Computed values

When LuH2 (Fm-3m) is measured, the volume is 10.62 Å³/atom (diffraction).
Task: estimate the vdW-DF-cx result for cubic LuH$_2$.
Answer: volume 10 A^3/atom

Task: estimate the LAK result for Pb$_3$Y$_5$ (space group P6$_3$/mcm).
Answer: volume 31 A^3/atom

When HgPt (P4/mmm) is measured, the volume is 16.88 Å³/atom (diffraction).
Q: What does rVV10 give for HgPt (space group P4/mmm)?
A: The volume is 19 A^3/atom.

Experimentally, CdF2 (Fm-3m) has a volume of 13.03 Å³/atom (diffraction).
Task: estimate the HSEsol result for fluorite CdF2 (space group Fm-3m).
Answer: volume 13 A^3/atom

Task: estimate the GGA-PBE result for B1 SrTe.
Answer: volume 38 A^3/atom

Experimentally, KClO3 (P21/m) has a volume of 17.05 Å³/atom (diffraction).
Task: estimate the optB88-vdW result for monoclinic KClO$_3$.
Answer: volume 17 A^3/atom

As measured, Ag5IO6 (R-3c) has a volume of 13.63 Å³/atom (diffraction).
Q: What does HSE give for Ag$_5$IO$_6$ (space group R-3c)?
A: The volume is 14 A^3/atom.

Task: estimate the PBE0 result for TiBr$_2$ (space group P-3m1).
Answer: volume 31 A^3/atom

In experiments on Cs2AgF4 (I4/mmm), the volume is 21.27 Å³/atom (diffraction).
Q: What does HSE give for Cs2AgF4 (space group Cmce)?
A: The volume is 22 A^3/atom.

In experiments on UB4 (P4/mbm), the volume is 9.97 Å³/atom (diffraction).
Task: estimate the LDA result for UB$_4$ (space group P4/mbm).
Answer: volume 9 A^3/atom

Measurements on P2Se5 (P21/c) find a volume of 26.97 Å³/atom (295 K, diffraction).
Q: What does RPBE give for P$_2$Se$_5$ (space group P2$_1$/c) (remark: it relaxed far from the starting structure)?
A: The volume is 52 A^3/atom.

Q: What does LAK give for EuCd2P2 (space group P-3m1)?
A: The volume is 24 A^3/atom.